Crystal & Space group & Case & Method & Bulk modulus [GPa] & experimental value \\
\hline
2H-Ag & - & - & PET-OMAD-S (machine-learned potential) & 115 & Ag (cubic, Fm-3m): bulk modulus 102 GPa (298 K, adiabatic) \\
InBN2 & P-4m2 & - & PET-OMAD-S (machine-learned potential) & 214 & - \\
cubic Sr$_{3}$CaO$_{4}$ & Pm$\bar{3}$m & - & PBEsol & 98 & - \\
BaAlGe & P-6m2 & - & PET-OMAD-S (machine-learned potential) & 45 & - \\
tetragonal CdZn$_{2}$SSe$_{2}$ & I$\bar{4}$m2 & - & PET-OMat-S (machine-learned potential) & 54 & - \\
2H-SnS$_{2}$ & - & (0001) in-plane biaxial strain of +1% & PBE+D3(BJ) & 34 & unstrained SnS2 (P-3m1): bulk modulus 27.9 GPa \\
tetragonal NbZrN$_{2}$ & P4/nmm & - & PBEsol & 293 & - \\
rhombohedral Sc$_{2}$GaAlN$_{4}$ & R3m & - & PBEsol & 225 & - \\
rock-salt ZrN & Fm$\bar{3}$m & - & PET-OMAD-S (machine-learned potential) & 240 & bulk modulus 248 GPa \\
SrBi3 & Pm-3m & - & PBEsol & 49 & - \\
Sr3CaTe4 & Pm-3m & - & PBEsol & 37 & - \\
defect chalcopyrite CdGa$_{2}$S$_{4}$ & - & pressure: 6 GPa & PBEsol & 68 & - \\
AlB2-type TaB$_{2}$ & P6/mmm & - & PET-OMAD-S (machine-learned potential) & 268 & bulk modulus 336.3 GPa (AlB2-type hexagonal, powder, equation of state from high-pressure X-ray diffraction) \\
rhombohedral TiWMoC$_{2}$ & R3m & - & PET-MAD-S 1.6 (machine-learned potential) & 243 & - \\
tetragonal NaAlSi & P4/nmm & - & PBEsol & 43 & - \\
tetragonal In$_{2}$AlSb$_{2}$As & I$\bar{4}$m2 & - & PET-OMAD-S (machine-learned potential) & 49 & - \\
monoclinic TaSb$_{2}$ & C2/m & - & PET-OMAD-S (machine-learned potential) & 108 & bulk modulus 131.2 GPa (monoclinic, third-order Birch-Murnaghan fit, high-pressure synchrotron XRD) \\
rhombohedral Sr$_{2}$NH & R$\bar{3}$m & under uniaxial strain of -1.2% in the [11$\bar{2}$0] direction & PBEsol & 46 & - \\
trigonal SrAlGeH & P3m1 & - & PBEsol & 52 & - \\
rock-salt RbBr & - & - & PBEsol & 14 & bulk modulus 13 GPa (rocksalt, 293 K) \\
tetragonal CaRu$_{2}$P$_{2}$ & I4/mmm & - & PBEsol & 126 & - \\
rhombohedral InGaN$_{2}$ & R3m & under uniaxial strain of +3% in the [0001] direction & PBEsol & 142 & - \\
chalcopyrite CdSnAs$_{2}$ & - & - & PBEsol & 55 & - \\
tetragonal Al$_{2}$PSb & P$\bar{4}$m2 & - & PET-OMAD-S (machine-learned potential) & 65 & - \\